DFT results

crystal  symmetry  case  expt.  functional  remark  result
rocksalt indium mononitride  -  -  InN (P63mc): volume 15.39 Å³/atom (diffraction)  CHGNet 0.3.0 (machine-learned potential)  -  volume 13.2 Å³ per atom
Li4ScMn3O8  C2/m  -  -  DFT-r2SCAN  -  largest spin moment on one atom 3.710 μB
Nb2Ta2CN3  Cmmm  -  -  PET-MAD-S 1.6 (machine-learned potential)  -  bulk modulus 285 GPa
lacunar spinel Mo4GaSe8  -  ε_biax = -0.8% in the (001) plane  -  PET-OMat-S (machine-learned potential)  -  energy relative to the unstrained cell 1.207 meV/atom; mean in-plane stress, positive in tension -1.167 GPa
HfTi2VSi4  Pmm2  -  -  revTPSS  -  density of states within about 0.2 eV of the Fermi level 0.529 states/eV per atom
RbK5Cl6  C2/m  biaxially strained by +2.25% in the (100) plane, cell otherwise fixed  -  DFT-PBEsol  -  mean electron mass 0.44 electron masses
Sn5GeSi4  R3m  ε_biax = -2% in the (11-20) plane  -  DFT-PBE  -  density of states within about 0.2 eV of the Fermi level 0.155 states/eV per atom
TiTaC2  Pmmn  +2.4% uniaxial strain along [100]  -  MACE-MPA-0 (machine-learned potential)  -  volume 10.8 Å³ per atom
Na2PtH6  Fm-3m  -  -  MACE-MPA-0 (machine-learned potential)  -  bulk modulus 34 GPa
bronze-phase titanium(IV) oxide  -  -1% [010] uniaxial strain  -  PET-OMat-S (machine-learned potential)  -  energy relative to the unstrained cell 0.881 meV/atom; uniaxial stress, positive in tension -2.292 GPa
Sb2AlNP2  P3m1  -  -  r2SCAN+rVV10  -  density of states within about 0.2 eV of the Fermi level 0.248 states/eV per atom
tetragonal BaTiO3  P4mm  at 8 GPa  BaTiO3 (P4mm) at ambient pressure: volume 12.86 Å³/atom (diffraction)  SCAN  -  volume 12.3 Å³ per atom
LuTaO4  P2/c  -  -  HSE06@PBE  -  computed smallest direct gap 6.356 eV
AuCuV2Se4  P-6m2  in the unit cell of AuCuV2S4  -  DFT-PBE  -  density of states within about 0.2 eV of the Fermi level 0.381 states/eV per atom
PdPt5Ge3  Amm2  +3.6% [100]/[001] shear strain  -  revPBE  -  density of states within about 0.2 eV of the Fermi level 0.214 states/eV per atom
MoTeSe  -  sheet, in the unit cell of SnTeSe  -  DFT-PBEsol  -  mean distance to the nearest neighbour 2.678 Å; height between the outermost atoms 3.264 Å; mean distance from the Mo site to its 6 nearest neighbours 2.707 Å
alpha-disodium disulfide  -  -3% [1-100] uniaxial strain, lateral dimensions fixed  -  DFT-PBE  -  mean electron mass 0.38 electron masses
hafnium(IV) silicate  P2  -0.75% [010] uniaxial strain  unstrained HfSiO4 (I41/amd): volume 10.73 Å³/atom (diffraction)  DFT-r2SCAN  -  volume 18.4 Å³ per atom
WSeTe  P-6m2  -  -  PBE+D3(BJ)  -  energy of formation -0.30 eV per atom
W  Fm-3m  -  W (Im-3m): volume 15.85 Å³/atom (298 K, diffraction)  DFT-r2SCAN  -  volume 16.3 Å³ per atom
TiIrPd2Si4  Pm  -  -  SevenNet-l3i5 (machine-learned potential)  -  volume 14.8 Å³ per atom
Cu6In3Al2GaO12  P-31m  -  -  DFT-PBE  -  lattice constant a 5.420 Å; lattice constant c 11.65 Å; density 5.837 g/cm³; mean distance to the nearest neighbour 1.919 Å; shortest distance from Al to its first shell of neighbours 2.005 Å; longest distance from Al to its first shell of neighbours 2.005 Å
Mg3CdTe4  P-43m  -  -  DFT (LDA)  -  volume 33.0 Å³ per atom
beta-cobalt monoaluminide  -  in the unit cell of CoFe  -  SCAN  -  density of states within about 0.2 eV of the Fermi level 0.387 states/eV per atom; spin polarisation near the Fermi level 63.67 %; largest spin moment on one atom 0.204 μB
Mg3ZnO4  P4/mmm  at a pressure of 20 GPa  -  DFT-r2SCAN  -  static permittivity 9.2
HfZrN2  P-6m2  -  -  DFT-PBEsol  -  density 10.66 g/cm³; mean distance to the nearest neighbour 2.261 Å; lattice constant a 3.144 Å; lattice constant c 5.416 Å; mean distance from the Zr site to its 6 nearest neighbours 2.271 Å
Sn3SiS2Se6  P-3m1  -  -  PET-OMAD-S+D3(BJ) (machine-learned potential)  -  lowest optical phonon at the zone centre (negative if imaginary) 22.16 cm⁻¹
WTeMoO9  P2/m  -  -  PET-OMat-S (machine-learned potential)  -  shear modulus (Hill average) 105.6 GPa; Young's modulus (Hill average) 257.2 GPa
Mg3CdS4  P-6m2  -  -  SevenNet-l3i5 (machine-learned potential)  -  volume 22.3 Å³ per atom
γ-phosphorus(V) nitride  -  -3.6% [001] uniaxial strain  P3N5 (amorphous): optical gap 5.1 eV (film, approximate value)  HSE06@PBE  -  computed band gap 4.24 eV
defect chalcopyrite zinc gallium sulfide  I-4  ε_biax = -1% in the (001) plane  -  DFT-r2SCAN  -  strain normal to the (001) plane 0.952 %
VAsBr  -  sheet  -  DFT-PBE  doubtful  work function 4.05 eV